NaCl-type SrS by PBE -> theoretical density 3.569 g cm⁻³, mean nearest-neighbour (NN) spacing 3.031 Å, a 6.062 Å, S-site bond length averaged over the 6 nearest neighbours 3.031 Å [measured: density = 3.7 g/cm³ (NaCl type), a = 6.008 Å (NaCl type)]
CuMgO2 (P-6m2, #187) by PBE+D3(BJ) -> theoretical density 3.970 g cm⁻³, mean nearest-neighbour (NN) spacing 1.895 Å, a 3.279 Å, cell parameter along the c axis 16.15 Å, mean first-shell distance at the O site 1.991 Å
Mg3HgSTe3 (Pmm2) by PBEsol -> theoretical density 4.634 g cm⁻³, mean nearest-neighbour (NN) spacing 2.628 Å, a 4.451 Å, b 8.957 Å, cell parameter along the c axis 6.186 Å, Mg-site bond length averaged over the 4 nearest neighbours 2.723 Å
LiAuSb (P-43m) by r2SCAN -> theoretical density 8.127 g cm⁻³, mean nearest-neighbour (NN) spacing 2.777 Å, a 6.433 Å
smithsonite (ZnCO3) (R-3c) by PBE -> theoretical density 4.244 g cm⁻³, mean nearest-neighbour (NN) spacing 1.468 Å, a 4.720 Å, Zn-site bond length averaged over the 6 nearest neighbours 2.145 Å [measured: density = 4.3 g/cm³ (smithsonite), a = 4.653, c = 15.025 Å (calcite type (smithsonite), 299 K, X-ray diffraction)]
HfZr$_3$Si$_4$ (Pmmm) by PBEsol -> theoretical density 6.753 g cm⁻³, mean nearest-neighbour (NN) spacing 2.729 Å, a 3.882 Å, b 4.651 Å, cell parameter along the c axis 7.689 Å, Zr-site bond length averaged over the 12 nearest neighbours 2.927 Å
pyrochlore Ca$_2$Nb$_2$O$_7$, -0.5% biaxial strain parallel to (110) by PBEsol -> theoretical density 4.491 g cm⁻³, mean nearest-neighbour (NN) spacing 2.042 Å, minimum distance from Ca to its nearest neighbors 2.244 Å, longest Ca–neighbour distance in the first coordination sphere 2.250 Å, strain perpendicular to the (110) plane 0.298 % [measured: unstrained Ca2Nb2O7 (phase not stated): density = 4.39 g/cm³]
gray As by r2SCAN+D3(BJ) -> theoretical density 5.763 g cm⁻³, mean nearest-neighbour (NN) spacing 2.515 Å, a 3.758 Å, cell parameter along the c axis 10.59 Å, smallest separation between any arsenic atom and another atom 2.515 Å [measured: density = 5.73 g/cm³ (gray arsenic (α)), a = 3.77, c = 10.57 Å (A7, 298 K)]
NbSiC$_2$ (P6$_3$mc) by PBEsol -> theoretical density 4.944 g cm⁻³, mean nearest-neighbour (NN) spacing 1.955 Å, a 3.203 Å, cell parameter along the c axis 10.96 Å, Nb-site bond length averaged over the 4 nearest neighbours 2.071 Å
Bi$_5$AsSe$_3$Te$_3$ (P3m1) by rVV10 -> theoretical density 7.458 g cm⁻³, mean nearest-neighbour (NN) spacing 3.038 Å, a 4.345 Å, cell parameter along the c axis 23.69 Å, As-site bond length averaged over the 3 nearest neighbours 2.891 Å
Co3O4 (Fd-3m), +1.5% biaxial strain in the (001) plane by PBE (remark: doubtful) -> theoretical density 6.151 g cm⁻³, mean nearest-neighbour (NN) spacing 1.893 Å, minimum distance from O to its nearest neighbors 1.879 Å, longest O–neighbour distance in the first coordination sphere 1.940 Å, strain perpendicular to the (001) plane -2.619 % [measured: unstrained Co3O4 (cubic, Fd-3m): density = 6.11 g/cm³ (298 K)]
2H-BaMnO$_3$ (P6$_3$/mmc) by PBEsol (remark: not the ground state) -> theoretical density 5.904 g cm⁻³, mean nearest-neighbour (NN) spacing 2.089 Å, a 5.671 Å, cell parameter along the c axis 4.852 Å, smallest separation between any manganese atom and another atom 1.901 Å [measured: a = 5.694, c = 4.806 Å (hexagonal); BaMnO3 (β, hexagonal, P63/mmc): density = 6.11 g/cm³ (X-ray density)]
wurtzite LiCl by PBEsol -> theoretical density 1.748 g cm⁻³, mean nearest-neighbour (NN) spacing 2.355 Å, a 3.882 Å, cell parameter along the c axis 6.169 Å, Li-site bond length averaged over the 4 nearest neighbours 2.357 Å [measured: LiCl (P63mc): a = 3.852, c = 6.118 Å (film, 223 K, powder X-ray diffraction); LiCl (rock salt, Fm-3m): density = 2.068 g/cm³ (295 K, X-ray density)]
Ru$_6$MoSi$_6$ (P6/mmm) by PBE -> theoretical density 7.789 g cm⁻³, mean nearest-neighbour (NN) spacing 2.427 Å, a 5.355 Å, cell parameter along the c axis 7.477 Å, Ru-site bond length averaged over the 10 nearest neighbours 2.593 Å
ScGaN$_2$ (Pmc2$_1$) by PBEsol -> theoretical density 4.673 g cm⁻³, mean nearest-neighbour (NN) spacing 1.978 Å, a 3.351 Å, b 5.921 Å, cell parameter along the c axis 5.111 Å, Sc-site bond length averaged over the 4 nearest neighbours 2.087 Å
Mg$_2$Cu$_3$O$_5$ (Imm2) by PBEsol -> theoretical density 5.036 g cm⁻³, mean nearest-neighbour (NN) spacing 1.952 Å, a 3.599 Å, b 17.81 Å, cell parameter along the c axis 3.284 Å, Cu-site bond length averaged over the 4 nearest neighbours 1.944 Å
TaVN2 (Pmm2) by PBE -> theoretical density 10.92 g cm⁻³, mean nearest-neighbour (NN) spacing 2.147 Å, a 2.791 Å, b 2.872 Å, cell parameter along the c axis 4.928 Å, V-site bond length averaged over the 6 nearest neighbours 2.143 Å
Pb$_4$C$_3$Ge (P3m1) by rVV10 -> theoretical density 8.518 g cm⁻³, mean nearest-neighbour (NN) spacing 2.403 Å, a 3.939 Å, cell parameter along the c axis 13.60 Å, mean first-shell distance at the Pb site 2.378 Å
FeSe (R-3m) by PBEsol -> theoretical density 7.186 g cm⁻³, mean nearest-neighbour (NN) spacing 2.521 Å, a 3.303 Å, cell parameter along the c axis 9.889 Å, Fe-site bond length averaged over the 6 nearest neighbours 2.521 Å [measured: FeSe (P4/nmm): density = 6.7 g/cm³ (300 K)]
Au2Se3 (Fdd2) by r2SCAN -> theoretical density 8.812 g cm⁻³, mean nearest-neighbour (NN) spacing 2.493 Å, a 11.96 Å, b 14.79 Å, cell parameter along the c axis 5.377 Å, mean first-shell distance at the Se site 2.515 Å [measured: Au2Se3 (amorphous): density = 4.65 g/cm³]
cubic SbK3 (Fm-3m) by PBE -> theoretical density 2.584 g cm⁻³, mean nearest-neighbour (NN) spacing 3.681 Å, a 8.502 Å, Sb-site bond length averaged over the 8 nearest neighbours 3.681 Å [measured: density = 2.59 g/cm³ (cubic, BiF3 type, X-ray density), a = 8.493 Å (cubic, BiF3 type)]
BaGd (Pm-3m) by LDA -> theoretical density 6.350 g cm⁻³, mean nearest-neighbour (NN) spacing 3.685 Å, a 4.255 Å, Ba-site bond length averaged over the 8 nearest neighbours 3.685 Å
cubic perovskite NdAlO$_3$ (Pm-3m) by PBEsol (remark: not the ground state) -> theoretical density 7.073 g cm⁻³, mean nearest-neighbour (NN) spacing 2.014 Å, a 3.720 Å, Al-site bond length averaged over the 6 nearest neighbours 1.860 Å [measured: NdAlO3 (perovskite, R-3c): density = 6.89 g/cm³ (from unit-cell volume)]
cubic perovskite RbCoF$_3$ by PBEsol -> theoretical density 4.936 g cm⁻³, mean nearest-neighbour (NN) spacing 2.207 Å, a 4.077 Å, Co-site bond length averaged over the 6 nearest neighbours 2.038 Å [measured: density = 4.76 g/cm³ (perovskite), a = 4.141 Å (cubic perovskite, 298 K)]
Ti$_2$IrRuSi$_4$ (Pm) by PBEsol -> theoretical density 7.548 g cm⁻³, mean nearest-neighbour (NN) spacing 2.409 Å, a 4.695 Å, b 3.863 Å, cell parameter along the c axis 6.086 Å, lattice parameter β (conventional cell) 92.33 °
Ti$_2$NbMoO$_8$ (Pm) by PBE -> theoretical density 5.088 g cm⁻³, mean nearest-neighbour (NN) spacing 1.983 Å, a 4.772 Å, b 2.953 Å, cell parameter along the c axis 9.556 Å, lattice parameter β (conventional cell) 90.17 °
Sr$_2$NbZrO$_6$ (P4/mmm) by PBE -> theoretical density 5.409 g cm⁻³, mean nearest-neighbour (NN) spacing 2.215 Å, a 4.117 Å, cell parameter along the c axis 8.249 Å, Sr-site bond length averaged over the 12 nearest neighbours 2.913 Å
PbHgSe$_2$ (P-6m2) by PBE+D3(BJ) -> theoretical density 6.955 g cm⁻³, mean nearest-neighbour (NN) spacing 2.723 Å, a 4.332 Å, Hg-site bond length averaged over the 3 nearest neighbours 2.584 Å
Cu$_2$PbSnSe$_5$ (P3m1) by rev-vdW-DF2 -> theoretical density 6.996 g cm⁻³, mean nearest-neighbour (NN) spacing 2.643 Å, a 3.869 Å, cell parameter along the c axis 15.52 Å, mean first-shell distance at the Se site 2.652 Å
PtPdSi$_2$ (Pm) by r2SCAN -> theoretical density 9.927 g cm⁻³, mean nearest-neighbour (NN) spacing 2.426 Å, a 8.212 Å, b 3.549 Å, cell parameter along the c axis 8.235 Å, lattice parameter β (conventional cell) 94.33 °
InTe (R3m) by PBE+D3(BJ) -> theoretical density 5.723 g cm⁻³, mean nearest-neighbour (NN) spacing 2.825 Å, a 4.324 Å, cell parameter along the c axis 26.07 Å, smallest separation between any indium atom and another atom 2.789 Å [measured: InTe (tetragonal, I4/mcm): density = 6.29 g/cm³]
TiNbAl$_2$ (Amm2) by PBEsol -> theoretical density 5.032 g cm⁻³, mean nearest-neighbour (NN) spacing 2.795 Å, a 2.800 Å, b 5.598 Å, cell parameter along the c axis 24.60 Å, Nb-site bond length averaged over the 12 nearest neighbours 2.844 Å